C5H6MnN2O6 (P21/c): theory against experiment

Volume: calculated: r2SCAN+U+rVV10 9.49 Å³/atom | lab: 9.85 Å³/atom (293 K, diffraction)